DFT results

DFT (PBEsol) run on strontium nitride iodide (No. 166) finished: atomic volume = 26.0 Å³ per atom [observed: volume = 26.83 Å³/atom (diffraction)]
DFT (PBEsol) run on thorium orthogermanate (No. 141), Ta_Th, 1/6 substitution finished: ΔE_sub = 6.15 eV